Computed values

* cubic Al<sub>2</sub>CuRh (Fm-3m): LDA computed band gap 0.00 eV
* zinc-blende ZnSe (F-43m), +2% biaxial strain in the (001) plane: PBE0@PBE computed band gap 2.94 eV [observed: unstrained ZnSe (zincblende, F-43m): band gap = 2.82 eV (direct)]
* tetragonal B<sub>2</sub>NP (I-42d): GLLB-SC computed band gap 3.59 eV
* tetragonal ordered Mg<sub>0.5</sub>Zn<sub>0.5</sub>S (P-4m2): HSE06@PBE computed band gap 3.79 eV
* tetragonal BIn<sub>2</sub>P<sub>3</sub> (I-4m2): PBE0@PBE computed band gap 1.74 eV
* tetragonal Al<sub>2</sub>BInN<sub>4</sub> (P-42m), -1% uniaxial strain along [001]: PBE0@PBE computed band gap 3.92 eV
* tetragonal ordered Ge<sub>0.5</sub>Si<sub>0.5</sub>C (P-4m2): HSE06@PBE computed band gap 2.37 eV
* orthorhombic ordered Si<sub>0.5</sub>Ge<sub>0.25</sub>Sn<sub>0.25</sub> (Fmm2), -0.5% uniaxial strain along [010]: GGA-PBEsol computed band gap 0.00 eV
* zinc-blende ZnS (F-43m), +0.75% uniaxial strain along [111]: GLLB-SC computed band gap 3.72 eV [observed: unstrained ZnS (zincblende, F-43m): band gap = 3.54 eV (300 K, direct)]
* trigonal ordered Sc<sub>0.5</sub>Al<sub>0.5</sub>N (P3m1): GW (G₀W₀@PBE) computed band gap 4.25 eV
* griceite (lithium fluoride), +1% uniaxial strain along [001]: HSE06@PBE computed band gap 11.38 eV [observed: unstrained LiF (Fm-3m): band gap = 14.2 eV (bulk)]
* rock-salt CaS (Fm-3m), +2.4% uniaxial strain along [001], other dimensions held: GGA-PBE computed band gap 2.45 eV [observed: unstrained CaS (Fm-3m): band gap = 4.41 eV]
* GaBP2 (P-4m2), -1.5% biaxial strain in the (001) plane: B3PW91 computed band gap 1.27 eV
* fcc calcium metal, at 3 GPa: WC computed band gap 0.00 eV [observed: Ca (fcc, Fm-3m) at ambient pressure: band gap = 0 eV (a metal, no gap)]
* cubic boron monoarsenide (F-43m), +1% biaxial strain in the (001) plane: GGA-PBE computed band gap 1.00 eV [observed: unstrained BAs (zincblende, F-43m): band gap = 1.83 eV (single crystal, UV-Vis transmission)]
* cubic zirconium trialuminide: TPSS computed band gap 0.00 eV [observed: ZrAl3 (tetragonal, I4/mmm): band gap = 0 eV (a metal, no gap)]
* wurtzite indium mononitride (P6<sub>3</sub>mc): LDA (VWN) computed band gap 0.00 eV [observed: band gap = 0.7 eV (photoluminescence)]
* AuCu3-type In<sub>3</sub>Sc (Pm-3m): r2SCAN+rVV10 computed band gap 0.00 eV
* L12 Ag<sub>3</sub>Mg (Pm-3m), -1.6% biaxial strain in the (001) plane: r²SCAN computed band gap 0.00 eV
* wurtzite magnesium monoxide (P6<sub>3</sub>mc), on the lattice of ZnO: HSE06@PBE computed band gap 5.32 eV [observed: unstrained MgO (NaCl type, Fm-3m): band gap = 8.0 eV]
* trigonal MoNTa (P3m1), on the lattice of HfMoN: GGA-PBE computed band gap 0.00 eV
* rock-salt strontium monoselenide (Fm-3m), at 2 GPa: PBE+D3(BJ) computed band gap 2.06 eV [observed: SrSe (NaCl type, Fm-3m) at ambient pressure: optical gap = 3.73 eV (300 K, absorption edge)]
* cubic Al<sub>3</sub>BN<sub>4</sub> (P-43m): GW (G₀W₀@PBEsol) computed band gap 4.69 eV
* cubic BN (boron nitride) (F-43m), +3% biaxial strain in the (110) plane, other dimensions held: GGA-PBE computed band gap 4.22 eV [observed: unstrained BN (cubic, F-43m): band gap = 6.0 eV (uncertainty 0.5 eV, X-ray emission spectra)]